Calculated properties

[PBE0@PBE] SnWO5 (space group Pm), -1% biaxial strain in the (001) plane: calculated lowest direct bandgap = 3.465 eV
[PBEsol0] Ca2ZrSnO6 (space group I4/m), on the lattice of Ca2ZrTiO6: calculated lowest direct bandgap = 6.835 eV
[HSE06@PBE] ordered Ge0.5Si2.5N4 (space group Pm), +1.5% biaxial strain in the (001) plane, other dimensions held: calculated lowest direct bandgap = 5.324 eV
[DFT-HSE06] Li2PtH4 (space group I4/mmm): calculated lowest direct bandgap = 3.242 eV
[DFT-PBEsol] Zn3Pb2SiCl18, ultrathin sheet: calculated lowest direct bandgap = 1.523 eV
[DFT-r2SCAN] ordered MgS0.5Te0.5 (space group P4/mmm): calculated lowest direct bandgap = 1.821 eV
[GW (G0W0 from PBE)] fluorite hafnium oxide: calculated lowest direct bandgap = 5.204 eV; vs observed: HfO2 (phase not stated): smallest direct gap 5.9 eV
[DFT-HSE06] cubic barium stannate (space group Pm-3m): calculated lowest direct bandgap = 2.919 eV; vs observed: smallest direct gap 3.57 eV (cubic perovskite, single crystal, 300 K, STEM-EELS)
[HSE06@PBE] KLaSn2O6 (space group P4/mmm): calculated lowest direct bandgap = 3.809 eV
[GLLB-SC] Pb2Mg2S3Se (space group P3m1): calculated lowest direct bandgap = 3.207 eV
[DFT-PBE] yttrium niobate (space group I-4m2): calculated lowest direct bandgap = 2.426 eV; vs observed: YNbO4 (monoclinic fergusonite, C2/c): band gap 4.55 eV (powder, UV-vis diffuse reflectance)
[DFT (LDA)] WMoS3Te (space group P3m1), -4.5% biaxial strain in the (0001) plane: calculated lowest direct bandgap = 0.820 eV
[PBE+D3(BJ)] Mg2CdZnS4 (space group P4mm), at 4.5 GPa: calculated lowest direct bandgap = 1.514 eV
[HSE06@PBE] wurtzite gallium phosphide (space group P63mc), +1.5% biaxial strain in the (11-20) plane: calculated lowest direct bandgap = 2.109 eV; vs observed: GaP (P63mc): band gap 2.19 eV (nanostructure, film, 10 K, photoluminescence excitation)
[GW (G0W0 from PBE)] ordered Hf0.5Zr0.5O2 (space group R-3m): calculated lowest direct bandgap = 5.028 eV
[DFT-r2SCAN] InAlO3 (space group P63/mmc), at 4.5 GPa: calculated lowest direct bandgap = 3.520 eV
[GW (G0W0 from PBE)] MgZnSSe (space group Pmm2), +2% uniaxial strain along [001]: calculated lowest direct bandgap = 3.051 eV
[HSE06+D3(BJ)] Lu2TaPO8 (space group Cm): calculated lowest direct bandgap = 4.965 eV
[GW (G0W0 from LDA)] K2Te (space group Fm-3m): calculated lowest direct bandgap = 3.581 eV
[HSE06@PBE] Al3B5N8 (space group Pm), at 2 GPa: calculated lowest direct bandgap = 3.344 eV
[HSEsol] Ge2CO6 (space group C2): calculated lowest direct bandgap = 5.728 eV
[revPBE] ordered Ge0.5Si0.5O2 (space group I-4), +1.5% biaxial strain in the (110) plane: calculated lowest direct bandgap = 4.518 eV
[DFT-r2SCAN] perite PbBiO2Cl: calculated lowest direct bandgap = 2.543 eV; vs observed: optical gap 2.45 eV (at an unstated temperature, by diffuse reflectance, on a powder)
[rSCAN] Ba2ZrTiO6 (space group Pmm2): calculated lowest direct bandgap = 3.156 eV
[GW (G0W0 from PBEsol)] TiSiC2 (space group P63mc): calculated lowest direct bandgap = 1.727 eV
[HSE03] zircon-type hafnium silicate: calculated lowest direct bandgap = 7.357 eV
[DFT (LDA)] baddeleyite titanium dioxide: calculated lowest direct bandgap = 2.185 eV; vs observed: TiO2 (anatase, I41/amd): smallest direct gap 3.98 eV (experiment quoted from earlier work)
[HSE06@PBE] WMoTe4 (space group P-6m2), +3.6% shear strain between [1-100] and [0001]: calculated lowest direct bandgap = 1.467 eV
[PBE+D3(BJ)] BiSbSeTe2 (space group Cm), +3% biaxial strain in the (001) plane: calculated lowest direct bandgap = 0.160 eV
[HSE06@PBE] SnSrHf2O6 (space group P4/mmm): calculated lowest direct bandgap = 4.175 eV
[DFT-r2SCAN] wurtzite ZnTe (space group P63mc): calculated lowest direct bandgap = 1.885 eV; vs observed: ZnTe (P63mc): band gap 2.3 eV (nanostructure, micro-photoluminescence of single nanowires at room temperature)
[HSE06@PBE] ReO3-type aluminum fluoride: calculated lowest direct bandgap = 10.92 eV; vs observed: AlF3 (R-3c): band gap 11.0 eV (approximate value)